Simulation summary

We ran DFT (r2SCAN) on neutral v_Ga (site 1 of 3) in Ga6PAs5 [No. 115] (24 atoms/cell) and found that its calculated widest gap near the Fermi level is 0.987 eV and its calculated gap between filled and empty levels is 0.000 eV.
When W_Sb in BiCa2SbO6 [No. 148] (1 of 4 replaced) is calculated with TPSSh (remark: doubtful: the moment doesn't fit the electron count, so bands are partly filled on this k-mesh), the calculated widest gap near the Fermi level is 2.252 eV, the calculated gap between filled and empty levels is 0.000 eV, the net spin moment of the cell is 0.500 μB and the largest spin moment on one atom is 0.316 μB.
When BiCaO3 [No. 146] is calculated with HSE12s, the calculated widest gap near the Fermi level is 3.570 eV and the calculated gap between filled and empty levels is 3.570 eV.
When Sb_Ge (site 2 of 7) in Ge7SSe3Te3 [No. 8] (1 of 28 replaced) is calculated with hybrid DFT (HSE06), the calculated widest gap near the Fermi level is 0.611 eV and the calculated gap between filled and empty levels is 0.000 eV.
We ran hybrid DFT (HSE06) on neutral Al_As in zinc-blende AlAs (54 atoms/cell) and found that its calculated widest gap near the Fermi level is 0.397 eV, its net spin moment of the cell is 2 μB and its largest spin moment on one atom is 0.175 μB. Experimentally, undoped AlAs (F-43m) has a band gap of 2.17 eV (indirect, approximate).
When Sc substituting for In in Mg2AgInTe4 [I-42m] (1 in 5) is calculated with hybrid DFT (HSE06), the calculated widest gap near the Fermi level is 2.205 eV and the calculated gap between filled and empty levels is 2.205 eV.
We ran DFT (PBEsol) on Ag substituting for Cd (site 3 of 4) in MgCd4ZnTe6 [P3m1] (1 in 12) (remark: doubtful) and found that its calculated widest gap near the Fermi level is 0.577 eV.
When Ta2Zn3O8 [No. 15] is calculated with hybrid DFT (HSE06), the calculated widest gap near the Fermi level is 5.406 eV and the calculated gap between filled and empty levels is 5.406 eV. In experiments on Ta2Zn3O8 (C2/c), the band gap is 4.5 eV (powder, UV-Vis diffuse reflectance).